HSE06 run on AgPt intermetallic [P4/nmm, no. 129], (4,4) superlattice finished: calculated band gap = 0.00 eV
SOGGA11 run on sodium actinium bismuth selenide (Na₂AcBiSe₄) [P2/m, no. 10] finished: calculated band gap = 1.76 eV
HSE06 run on strontium magnesium fluoride (SrMg₂F₆) [P3̄1m, no. 162] finished: calculated band gap = 9.37 eV
B1WC run on nickel platinum fluoride (NiPtF₆) [R3̄, no. 148], (101̄0) plane strained biaxially by +1.5%, remaining dimensions unchanged finished: calculated band gap = 3.62 eV
HSE06 run on LaNiZn intermetallic [P4/nmm, no. 129] finished: calculated band gap = 0.00 eV
r2SCAN run on zirconium titanium tungsten silicide (ZrTiW₂Si₂) [P4mm, no. 99] finished: calculated band gap = 0.00 eV
HSEsol run on NbNiCu₂ intermetallic [Pmmn, no. 59] finished: calculated band gap = 0.00 eV
PBEsol run on scandium titanium indium nitride (ScTi₂InN) [P4/mmm, no. 123] finished: calculated band gap = 0.00 eV
HSE06 run on GeSSe [P3̄m1, no. 164], in the HfSSe lattice finished: calculated band gap = 0.92 eV
SCAN+rVV10 run on indium oxide [C2/m, no. 12], +3% uniaxial strain parallel to [100] finished: calculated band gap = 1.22 eV; vs measured: unstrained In2O3 (Ia-3): optical gap 3.7 eV (roughly, the onset of strong absorption, above a weak onset, at an unstated temperature)
HISS run on chalcopyrite AgTlSe₂ finished: calculated band gap = 0.30 eV; vs measured: AgTlSe2 (phase not stated): band gap 0.72 eV
M05-2X run on Tl2ZrBr6 [C2/m] finished: calculated band gap = 6.28 eV